First-principles data

copper(I) chromite (C2/m) (+1.6% uniaxial deformation along [001]) was studied in PET-OMat-S (machine-learned potential), where its volume equals 11.5 Å³/atom. In experiments on unstrained CuCrO2 (R-3m), the volume is 10.91 Å³/atom (diffraction).